First-principles data

Formula	Space group	System	Functional	Remark	Result	expt.
Ta2Ru3Al	P4/mmm	(101) surface, 11.8 Å film	r2SCAN+rVV10	-	γ_surf 3.38 J m⁻²	-
CdZn3S2Te2	Pm	-	TASK	-	calculated largest energy gap near the Fermi level 1.752 eV; calculated HOMO-LUMO gap 1.752 eV	-
LuNbO8Si2	I-4	neutral v_Nb, 48-site supercell	r2SCAN+rVV10	-	total magnetization of the cell 5 Bohr magnetons; highest spin moment of any atom 0.456 Bohr magnetons	-
La2PdAgSb4	P-4m2	Au substituting for Pd, 1 in 4	r2SCAN-L	doubtful: it includes the strain energy of another functional's geometry	substitution energy E_sub 0.24 eV	-
(010)-oriented Au2ORb4 surface	C2/m	film thickness 4.3 Å	HISS+SOC	doubtful: it includes the strain energy of another functional's geometry	γ_surf 0.12 J m⁻²	-
BaBiSbZn	C2/m	neutral v_Sb, 32-site supercell	DFT-HSE06	-	DOS within ~0.4 eV of E_F 0.192 states/eV per atom	-
(001)-oriented La2Rh2Zn surface	C2/c	film thickness 7.7 Å	DFT-HSE06	-	work function Φ 3.35 eV	-
MoNb2S8V	Pmm2	neutral Mo_Nb (site 1 of 2), 24-site supercell	HSE06+D3(BJ)	-	DOS within ~0.4 eV of E_F 0.134 states/eV per atom; degree of spin polarisation around E_F 4.24 %; total magnetization of the cell 4.014 Bohr magnetons; highest spin moment of any atom 1.420 Bohr magnetons	-
CoRuSn3Zr3	P-62c	-	PET-OMat-S (machine-learned potential)	-	mean atomic volume 19.9 Å3/atom	-
ClCsF2	C2/m	-	DFT-HSE06	-	mean atomic volume 30.3 Å3/atom	-
Ag2FeLa5	-	(010) film, thickness: approx. 12 Å, indexing: ordered cell	DFT-r2SCAN	-	work function Φ 3.01 eV	-
AuPS2	Pm	sheet, 1 ML	HSE06+BSE	-	E_b^exc of the direct-exciton ground state 1.101 eV	-
Pd4V3	P6/mmm	-	DFT-r2SCAN	-	DOS within ~0.4 eV of E_F 0.871 states/eV per atom	-
K3NbO2S2	Fmm2	-	SCAN	-	m_e* 1.14 m0	-
GePd5Sn	P4/mmm	neutral v_Pd (11-fold site), 28-site supercell	DFT-HSE06	-	DOS within ~0.4 eV of E_F 0.192 states/eV per atom	-
hcp Ag	-	Nb_Ag, 2.78% Nb-doped	DFT-r2SCAN	-	DOS within ~0.4 eV of E_F 0.366 states/eV per atom	-
Pd2Sn	P-62m	neutral Sn vacancy (9-fold site), 27-atom cell, Sn-rich	DFT-PBEsol	-	formation energy 2.91 eV	-
Hf3S4Te2	P-3m1	neutral Te vacancy, 36-atom cell, from the pure elements	r2SCAN+D3(BJ)	-	formation energy 3.08 eV	-
(001)-oriented O4VW surface	P-42_1m	film thickness 11.1 Å	DFT-HSE06	-	net magnetization 0.33 μ_B/atom	-
(11-20)-oriented Li2Na2P2Sr surface	R-3m	film thickness 11.1 Å	DFT-PBEsol	-	E_vac − E_CBM 2.65 eV	-
trirutile NiO6Ta2	-	Sb_Ta, sublattice concentration 1/8	DFT-HSE06	-	calculated largest energy gap near the Fermi level 4.468 eV; calculated HOMO-LUMO gap 4.468 eV; total magnetization of the cell 8 Bohr magnetons; highest spin moment of any atom 1.760 Bohr magnetons	-
Sc5Ir3	P63/mcm	neutral H interstitial, 32-atom cell, Ir-rich	TM	doubtful: it includes the strain energy of another functional's geometry	formation energy -1.02 eV	-
(110)-oriented AgCaGaMg surface	F-43m	film thickness 4.9 Å	r2SCAN+SOC	-	work function Φ 3.07 eV	-
cubic Al3Ti	-	Cd_Ti, 25% Cd-doped	DFT-HSE06	-	DOS within ~0.4 eV of E_F 0.358 states/eV per atom	-
USn3	Pm-3m	-	DFT-PBEsol	not the ground state	mean atomic volume 23.4 Å3/atom	volume 24.49 Å³/atom (diffraction)
Y3Cu2Ga9	C2/m	Ge substituting for Ga (6-fold site), 1 in 18	DFT-r2SCAN	-	substitution energy E_sub 0.37 eV	-
(10-10)-oriented Co4MoNb surface	P-3m1	film thickness 4.0 Å	DFT-HSE06	-	DOS within ~0.2 eV of E_F 0.351 states/eV per atom; degree of spin polarisation around E_F -0.53 %	-
ordered Mg0.25Zn0.75Rh	R-3m	-	DFT-PBEsol	-	DOS within ~0.4 eV of E_F 0.877 states/eV per atom	-
Ba2SSe3Si	P2_1	-	DFT-r2SCAN	doubtful	harmonic mean of the directional hole effective masses 0.973 m0	-
ordered Hf0.75Ti0.25Au	Fmm2	-	DFT-r2SCAN	-	degree of spin polarisation around E_F 15.40 %; polycrystalline shear modulus in the Voigt-Reuss-Hill approximation 44.16 GPa; Young's modulus E in the Hill approximation 120.8 GPa; polycrystalline Poisson's ratio ν (Hill average) 0.367; polycrystalline longitudinal sound velocity 3.722 km s⁻¹; aggregate shear-wave velocity V_S 1.704 km s⁻¹	-
La5Ag3	P4/mmm	(110) surface, 10.6 Å film	MACE-MPA-0 (machine-learned potential)	-	γ_surf 0.68 J m⁻²	-
Al2PZr6	P31m	neutral Al_P, vs. pure elements, 54 atoms/cell	r2SCAN+SOC	doubtful: it includes the strain energy of another functional's geometry	formation energy 3.44 eV	-